{"formula": "hexagonal perovskite Nb4Ba5O15", "case": "vanadium incorporated on the niobium sublattice (6-fold site), 1/4 substitution", "xc": "revM11", "calculated largest eigenvalue gap in the neighborhood of the Fermi level [eV]": 8.852, "calculated ε(lowest unoccupied) − ε(highest occupied) [eV]": 8.852, "expt.": "Nb4Ba5O15 (P-3m1): optical gap 3.91 eV (at an unstated temperature, from the onset of diffuse reflectance, on a powder)"}